First-principles data

defect chalcopyrite zinc thiogallate, under biaxial strain of +1% in the (001) plane by PET-OMAD-S+D3(BJ) (machine-learned potential) -> energy relative to the unstrained cell 0.857 meV/atom, mean in-plane stress, positive in tension 0.680 GPa
CaCdZn2O4 in Amm2, +1.5% biaxial strain in the (010) plane by PBEsol -> electron effective mass 0.20 m_e
MoSeTe, sheet by PBE (remark: doubtful) -> electron affinity 4.0 eV
51R-silicon carbide, -0.75% uniaxial deformation along [0001] by Tersoff (force field) -> volume 10 Å³/atom [lab value: unstrained SiC (51-layer polytype, R3m): volume 10.34 Å³/atom (diffraction)]
orthorhombic NbWCN in Pmm2, under biaxial strain of -4.5% in the (010) plane by rev-vdW-DF2 -> volume 10 Å³/atom
rhombohedral MgY4ScOs2 in R-3m by PBEsol -> density of states within about 0.2 eV of the Fermi level 0.850 states/eV per atom
tetragonal silica (SiO2) in I41/amd by PBEsol -> formation energy -2.7 eV/atom [lab value: SiO2 (α quartz, P3121): formation enthalpy -911 kJ/mol (298.15 K)]
orthorhombic zinc metasilicate (ZnSiO3) in Imm2, +2.4% uniaxial deformation along [100] by PBEsol -> volume 9 Å³/atom [lab value: unstrained ZnSiO3 (C2/c): volume 11.05 Å³/atom (diffraction)]
tetragonal InSn2NbO6 in P4/mmm by r2SCAN (remark: doubtful) -> hole mass (harmonic mean over directions) 0.672 m_e
cubic HfGeSi4N8 in F-43m by PBEsol -> static dielectric constant 14
trigonal Sn3SiO8 in P3m1 by PBE (remark: doubtful) -> hole mass (harmonic mean over directions) 3.095 m_e
trigonal TaNbCN in P31m by PBE -> density of states within about 0.4 eV of the Fermi level 0.505 states/eV per atom